DFT-PBE predicts that YAlGa2N4 (Pm) has a formation energy of -0.81 eV atom⁻¹. DFT (LDA) gives PtSnV2Se8 (P3m1) (remark: doubtful: it includes the strain energy of another functional's geometry) a formation energy of -0.44 eV atom⁻¹. DFT-PBE gives Ti2CSi (Pmmn) a formation energy of -0.59 eV atom⁻¹. PET-OMat-S (machine-learned potential) gives a nanosheet of WSeTe a formation energy of -0.32 eV atom⁻¹. DFT-r2SCAN predicts that ScBN2 (Cm) (remark: doubtful: it includes the strain energy of another functional's geometry) has a formation energy of -1.19 eV atom⁻¹. SevenNet-0 (machine-learned potential) predicts that PtAuNi2Si4 (Pm) has a formation energy of -0.37 eV atom⁻¹. PBEsol+D3(BJ) gives Ge2ZnO3 (C2/m) (remark: doubtful: it includes the strain energy of another functional's geometry) a formation energy of -1.21 eV atom⁻¹. PET-OMat-S (machine-learned potential) gives Ag5In (Pmm2) a formation energy of -0.01 eV atom⁻¹. PBE+D3(BJ) predicts that NbMo2ReS8 (P-6m2) has a formation energy of -0.88 eV atom⁻¹. PET-OMat-S (machine-learned potential) gives Cs2BaSnI6 (P4/m) a formation energy of -1.44 eV atom⁻¹. DFT-PBE gives ScGe2GaTe5 (P3m1) (remark: doubtful: it includes the strain energy of another functional's geometry) a formation energy of -0.41 eV atom⁻¹. PBE+U gives CsRb2Fe2F7 (I4/mmm) a formation energy of -2.81 eV atom⁻¹. Experimentally, CsMnCl3 (CsMnCl3-I, rhombohedral, R-3m) has a formation enthalpy of -228.8 kcal/mol (298 K, solution calorimetry). PW91 predicts that CsMnCl3 (R3m) (remark: doubtful: it includes the strain energy of another functional's geometry) has a formation energy of -1.54 eV atom⁻¹. DFT-PBE gives TiMo2N3 (P-6m2) a formation energy of -0.75 eV atom⁻¹. DFT-PBE predicts that Ga5AlN6 (Cm) (remark: doubtful: it includes the strain energy of another functional's geometry) has a formation energy of -0.60 eV atom⁻¹. MACE-MPA-0 (machine-learned potential) gives Ga2GeSiO7 (Cm) a formation energy of -2.17 eV atom⁻¹. revTPSS predicts that Hf3SnO8 (Amm2) (remark: doubtful: it includes the strain energy of another functional's geometry) has a formation energy of -3.03 eV atom⁻¹. In the lab, HgO (P3221) shows a formation enthalpy of -89.54 kJ/mol, or -0.464 eV/atom (red hexagonal). PBE+D3(BJ) gives cinnabar-type HgO a formation energy of -0.35 eV atom⁻¹. DFT-r2SCAN gives Co3Ni3Cd2N2 (Pmmm) (remark: doubtful: it includes the strain energy of another functional's geometry) a formation energy of -0.01 eV atom⁻¹. Measurements on HfTiO4 (orthorhombic alpha-PbO2 type, disordered, Pbcn) find a formation enthalpy of -2034 kJ/mol (powder, 298 K, oxide-melt solution calorimetry with tabulated oxide enthalpies). DFT-r2SCAN gives ordered Hf0.5Ti0.5O2 (P-4m2) (remark: doubtful: it includes the strain energy of another functional's geometry) a formation energy of -3.50 eV atom⁻¹. PBE+U predicts that BiNi6PO12 (F-43m) has a formation energy of -1.48 eV atom⁻¹. DFT-PBEsol predicts that Ga3NPSb (P3m1) has a formation energy of -0.02 eV atom⁻¹. DFT-r2SCAN gives Cr4TiVC4 (C2/m) (remark: doubtful: it includes the strain energy of another functional's geometry) a formation energy of -0.24 eV atom⁻¹. Measurements on SiC (phase not stated) find a formation enthalpy of -65.3 kJ/mol (298 K). DFT-PBEsol predicts that wurtzite SiC has a formation energy of -0.27 eV atom⁻¹. DFT-PBEsol gives CdHg3S3Te (Pmm2) a formation energy of -0.12 eV atom⁻¹. DFT-PBEsol gives Nb2WCrN4 (Amm2) a formation energy of -0.95 eV atom⁻¹. DFT-r2SCAN gives Ir2Au2Ga3Si3 (Pm) (remark: doubtful: it includes the strain energy of another functional's geometry) a formation energy of -0.21 eV atom⁻¹. Experimentally, CuSe (P63/mmc) has a formation enthalpy of -39.5 kJ/mol (α, 298.15 K, direct synthesis calorimetry). PBE+D3(BJ) gives klockmannite CuSe (P63/mmc) (started as P63/mmc) a formation energy of -0.06 eV atom⁻¹. DFT-PBEsol gives SrAl2HfO6 (R32) a formation energy of -3.14 eV atom⁻¹. DFT (LDA) gives Hf5NbCN5 (P3m1) (remark: doubtful: it includes the strain energy of another functional's geometry) a formation energy of -2.05 eV atom⁻¹. DFT (LDA) gives ordered Ti0.5Zr0.5C (P63mc) a formation energy of -0.29 eV atom⁻¹. RPBE gives layered perovskite Sr2MoO4 (I4/mmm) (remark: doubtful: it includes the strain energy of another functional's geometry) a formation energy of -2.52 eV atom⁻¹.